formula; symmetry; system; theory; remark; result; experimental value
copper thallium telluride (Cu₂TlTe₂); I4/mmm, #139; +0.5% biaxial strain in the (001) plane; DFT-LDA; -; near-Fermi-level density of states (DOS, window half-width ≈ 0.2 eV) 0.356 states/eV per atom; -
BaSrCrBiSe₆; F-43m, #216; -; DFT (PBE); -; "near-Fermi-level density of states (DOS, window half-width ≈ 0.2 eV) 0.883 states/eV per atom; spin polarisation near the Fermi level 46.45 %; highest spin magnetic moment among all atomic sites 2.445 Bohr magnetons"; -
tungsten rhenium selenide (WReSe₄); P-6m2, #187; at 1 GPa; PBE+D3(BJ); -; near-Fermi-level density of states (DOS, window half-width ≈ 0.2 eV) 0.550 states/eV per atom; -
NaLaTi2Se6; Amm2; -; DFT (PBEsol); doubtful; near-Fermi-level density of states (DOS, window half-width ≈ 0.2 eV) 0.208 states/eV per atom; -
barium iron cobalt arsenide (BaFeCoAs₂); I-4m2, #119; +2% biaxial strain in the (001) plane; DFT (PBE); -; "near-Fermi-level density of states (DOS, window half-width ≈ 0.2 eV) 0.633 states/eV per atom; strain energy 6.825 meV/atom; average in-plane stress (tensile positive) 2.665 GPa"; -
Ta-Nb-Ru-Pt compound TaNbRu₅Pt; Pmm2, #25; -3% biaxial strain in the (001) plane; DFT (r2SCAN); -; near-Fermi-level density of states (DOS, window half-width ≈ 0.2 eV) 0.949 states/eV per atom; -
Al-Co compound Al₃Co; Imm2, #44; -; revTPSS; -; "near-Fermi-level density of states (DOS, window half-width ≈ 0.2 eV) 0.342 states/eV per atom; avg. Fermi velocity vF 4.548 10⁵ m/s"; -
tungsten carbide (WC); P6₃mc, #186; -; DFT (PBE); -; near-Fermi-level density of states (DOS, window half-width ≈ 0.2 eV) 0.248 states/eV per atom; -
TaSn₂S₅Se; P3m1, #156; -; PBE+D3(BJ); -; near-Fermi-level density of states (DOS, window half-width ≈ 0.2 eV) 0.242 states/eV per atom; -
Mo-Ni compound Mo₅Ni; Cmmm, #65; at 7.5 GPa; DFT (PBE); -; near-Fermi-level density of states (DOS, window half-width ≈ 0.2 eV) 1.023 states/eV per atom; -
rock-salt AgF; Fm-3m; -; MS2; doubtful; near-Fermi-level density of states (DOS, window half-width ≈ 0.2 eV) 0.177 states/eV per atom; -
TiMoSe₃Te; P3m1, #156; -; PBE+D3(BJ); -; near-Fermi-level density of states (DOS, window half-width ≈ 0.2 eV) 0.313 states/eV per atom; -
V3Se4S2; -; sheet; PW91; -; "near-Fermi-level density of states (DOS, window half-width ≈ 0.2 eV) 0.587 states/eV per atom; spin polarisation near the Fermi level -6.74 %; highest spin magnetic moment among all atomic sites 0.394 Bohr magnetons"; -
rock-salt HfN; Fm-3m; +1.2% biaxial strain in the (111) plane; DFT (PBE); -; "near-Fermi-level density of states (DOS, window half-width ≈ 0.2 eV) 0.304 states/eV per atom; avg. Fermi velocity vF 10.74 10⁵ m/s; average in-plane stress (tensile positive) 5.019 GPa"; -
WC-type TaN; -; +1.5% biaxial strain in the (0001) plane, other dimensions held; DFT (r2SCAN); -; near-Fermi-level density of states (DOS, window half-width ≈ 0.2 eV) 0.035 states/eV per atom; -
Sr2RuSnO6; C2/m; -; WC; -; "near-Fermi-level density of states (DOS, window half-width ≈ 0.2 eV) 0.491 states/eV per atom; spin polarisation near the Fermi level -99.52 %; highest spin magnetic moment among all atomic sites 1.374 Bohr magnetons"; -
lanthanum hydride (LaH₂); Fm-3m, #225; on the lattice of LuH2; DFT-LDA; -; "near-Fermi-level density of states (DOS, window half-width ≈ 0.2 eV) 0.215 states/eV per atom; avg. Fermi velocity vF 7.456 10⁵ m/s; elastic constant C11 153.0 GPa; elastic constant C12 203.3 GPa; elastic constant C44 -10.41 GPa"; -
niobium molybdenum nitride (NbMoN₂); P-6m2, #187; -2% biaxial strain in the (0001) plane; DFT (PBEsol); -; "near-Fermi-level density of states (DOS, window half-width ≈ 0.2 eV) 0.458 states/eV per atom; avg. Fermi velocity vF 3.933 10⁵ m/s; strain energy 18.20 meV/atom; average in-plane stress (tensile positive) -14.56 GPa"; -
Ga-Al compound GaAl; R-3m, #166; -1.5% biaxial strain in the (10-10) plane; DFT (PBEsol); -; "near-Fermi-level density of states (DOS, window half-width ≈ 0.2 eV) 0.392 states/eV per atom; average in-plane stress (tensile positive) -1.160 GPa"; -
half-Heusler MnPdSb; -; -; DFT (PBE); -; "near-Fermi-level density of states (DOS, window half-width ≈ 0.2 eV) 0.307 states/eV per atom; avg. Fermi velocity vF 7.499 10⁵ m/s; spin polarisation near the Fermi level 48.24 %; highest spin magnetic moment among all atomic sites 3.933 Bohr magnetons"; ordered moment 3.95 μB (for Mn, XMCD sum rules)
strontium cerium tungsten sulfide (Sr₂CeWS₆); P4/mmm, #123; at 2 GPa; DFT (PBEsol); doubtful; "near-Fermi-level density of states (DOS, window half-width ≈ 0.2 eV) 0.451 states/eV per atom; highest spin magnetic moment among all atomic sites 0.073 Bohr magnetons"; -
vanadium telluride (V₂Te₃); R-3, #148; +1% biaxial strain in the (0001) plane; DFT-LDA; -; "near-Fermi-level density of states (DOS, window half-width ≈ 0.2 eV) 1.175 states/eV per atom; spin polarisation near the Fermi level 74.28 %; highest spin magnetic moment among all atomic sites 1.899 Bohr magnetons"; -
Cu₂MgSiO₄; P-3m1, #164; -; DFT (r2SCAN); doubtful; near-Fermi-level density of states (DOS, window half-width ≈ 0.2 eV) 0.337 states/eV per atom; -
Hf2Ni2GeSi3; Pm; -2% uniaxial strain along [100]; DFT (PBE); -; "near-Fermi-level density of states (DOS, window half-width ≈ 0.2 eV) 0.401 states/eV per atom; strain energy 3.041 meV/atom; applied uniaxial stress (σ > 0 for tension) -3.263 GPa"; -